Computed values

According to r2SCAN, the (021) facet of ScHf3N4 in Cmmm, orthorhombic has an E_vac − E_F of 1.94 eV.
At the r2SCAN+rVV10 level, ZnTeO4 in P21/c, monoclinic shows a total magnetic moment per atom of 0.00 μB/atom.
At the r2SCAN level, Ce3Al in Pm-3m shows a formation enthalpy of -0.23 eV/atom. Experiment gives Ce3Al (P63/mmc) a formation enthalpy of -108 kJ/mol (powder, 300 K, direct isoperibol calorimetry).
According to G₀W₀@r2SCAN, Zr4Re2N in Fd-3m, cubic has a G0W0 quasiparticle lifetime of electrons 2 eV above the Fermi level of 10.0 fs, a λ_IMFP of electrons at an energy of 2 eV (G0W0) of 1.7 nm, a λ_IMFP of electrons at an energy of 5 eV (G0W0) of 0.4 nm, an inelastic lifetime τ of 2 eV holes in the G0W0 approximation of 4.0 fs and a hot-hole inelastic mean free path λ_h at 2 eV from one-shot GW of 0.5 nm.
At the r2SCAN+U level, Mg30CdCoO32 in P4/mmm, tetragonal shows a volume of 9.4 Å³ per atom.
According to r2SCAN+U, AgAsO4 in C2/c has a total magnetic moment per atom of 0.00 μB/atom.
At the r2SCAN, of the electrons alone, at long wavelengths level, Cu3PS4 in Pmn21, orthorhombic shows a birefringence magnitude of 0.079 and a refractive index n of 2.938.
At the r2SCANh level, kesterite-type Cu2ZnGeS4 shows a volume of 18.5 Å³ per atom.
According to r2SCAN, the (111) facet of pyrite-type NiAs2 (no spin) has a γ_surf of 1.13 J/m2.
According to phonons at Γ and the response to a field (r2SCAN+rVV10), SbSiTe3 in R-3, rhombohedral (temperature: 600, bands: hse06, carriers: electrons, doping: 19) has a static dielectric constant ε_s (AMSET input) of 33.4 and a polar phonon effective energy ħω_eff of 17 meV.
At the r2SCAN level, Ti3Zn in Pm-3m, cubic shows a net transport spin polarization along the majority-spin direction of 0.00 %, a smallest unscreened plasma frequency for any polarisation direction of 2.49 eV, an ω_p (maximum over directions) of 2.49 eV, a product of bulk resistivity and electron mean free path of 18.2 10⁻¹⁶ Ω m², a ρλ figure of merit along the optimum axis of 18.2 10⁻¹⁶ Ω m² and a resistivity times electron mean free path along the axis where the product is largest of 18.2 10⁻¹⁶ Ω m².
According to r2SCAN+rVV10, AuTh4Se3 in I4/mmm, tetragonal has a total magnetic moment per atom of 0.00 μB/atom.
At the HSE06 with spin-orbit coupling where it matters, at 300 K level, InAsSe in Pnma, orthorhombic shows a hole density-of-states effective mass (HSE06) of 1.18 m_e.
According to r2SCAN, the (101) facet of Li3ZnAl2 in P21/m, monoclinic has a γ_surf of 0.66 J/m2.
According to r2SCANh, ZnAlSbTe in Pmn21, orthorhombic has a total (electronic + ionic) dielectric constant of 10.7.
According to Ziman's formula (on r2SCAN's electron-phonon coupling, with PBEsol's spin-orbit correction), ThPdAl3 in I4mm, tetragonal has a phonon-limited TCR at 300 K of 0.370 % per K.
According to r2SCAN, the (110) facet of Pt7Cu in Fm-3m, cubic has a γ_surf of 1.98 J/m2.
According to GLLB-SC, Rh2O3(II) has a calculated difference between the direct and fundamental band gaps (GLLB-SC) of 0.00 eV.
According to r2SCANh, HfV2O6 in C2/m, monoclinic has a formation enthalpy of -3.03 eV/atom.
At the r2SCAN+rVV10, for the best-conducting or the mean polarisation level, Ca3LaIn4 in R-3m, rhombohedral (remark: above a zero of ε1 at 1.35 eV that is too damped to count) shows an energy of the first plasmon for the polarisation of highest conductivity or averaged over polarisations of 10.65 eV.
At the r2SCAN level, shandite-type Rh3Pb2S2 shows a volumetric mass density of 9.77 g/cm3, an energy above the convex hull of competing phases of -54 meV per atom and a total density of states (TDOS) at E_F of 0.49 per eV per atom. As measured, Rh3Pb2S2 (R-3m) has a density of 10.08 g/cm³ (rhombohedral, calculated from X-ray cell).
At the vdW-DF3-opt2 level, PtIrTe3 in R-3m, rhombohedral shows a formation enthalpy of -0.27 eV/atom.
According to r2SCAN, YMnB in P4/nmm, tetragonal has a volume of 16.8 Å³ per atom.
According to r2SCAN, the (01-12) facet of Hf3N in R-3c, rhombohedral has a γ_surf of 2.21 J/m2.